Simulation summary

rev-vdW-DF2 predicts that CrS2 (P-3m1) has a magnetic moment of 0.68 μB/atom.
r2SCAN meta-GGA predicts that Pb2CuTeO6 (I4/m) has a magnetic moment of 0.10 μB/atom.
Experimentally, Ba2CoWO6 (Fm-3m) has a saturation moment per atom of 0.21 μB (in a saturating field, 1.6 K, pulsed-field magnetization). HSE06 hybrid DFT gives double perovskite Ba2CoWO6 a magnetic moment of 0.30 μB/atom.
WC predicts that FeIrMn2 (Fm-3m) has a magnetic moment of 1.76 μB/atom.
PBE+U gives AgCrF3 (I4/mcm) (collinear AFM, moments changing sign from one (101) plane to the next) a magnetic moment of 0.02 μB/atom.
DFT (PBEsol) gives Fe2Pt3Pd3 (P4mm) (with the lattice vectors of Fe2Pt3Ni3) a magnetic moment of 1.00 μB/atom.
HSE06 hybrid DFT gives MoOS (F-43m) a magnetic moment of 0.67 μB/atom.
WC predicts that BVGe2 (R3m) (remark: not the ground state) has a magnetic moment of 0.82 μB/atom.
LAK gives CrTi4NbN6 (P-3m1) (+1% uniaxial strain along [0001]) a magnetic moment of 0.20 μB/atom.
Experiment gives CoFe (CuZn type, Pm-3m) at ambient pressure a saturation moment per atom of 2.35 μB (0 K, ordered state). DFT (PBEsol) gives B2 CoFe (Pm-3m) (at 4.5 GPa) a magnetic moment of 2.24 μB/atom.
DFT (PBEsol) gives Mo4MnFeB4 (P4/m) (biaxially strained by +2% in the (001) plane) a magnetic moment of 0.40 μB/atom.
Experiment gives unstrained Ni0.75Pd0.25 (alloy, Fm-3m) a saturation moment per atom of 0.59 μB. revPBE predicts that PdNi3 (P4/mmm) (-3.6% uniaxial strain along [110]) has a magnetic moment of 0.58 μB/atom.
As measured, Co (fcc, Fm-3m) has a saturation moment per atom of 1.7 μB (approximate value). DFT-LDA gives Co (Fm-3m) (spins ferromagnetic) a magnetic moment of 1.60 μB/atom.
DFT (PBE) predicts that NiAs-type FeSe has a magnetic moment of 1.20 μB/atom.
r2SCAN meta-GGA predicts that Sr4RuIrO8 (C2/m) (biaxially strained by -3% in the (010) plane) (remark: doubtful) has a magnetic moment of 0.11 μB/atom.
DFT (PBE) gives NdGdV2O6 (P4/mmm) (remark: doubtful) a magnetic moment of 1.18 μB/atom.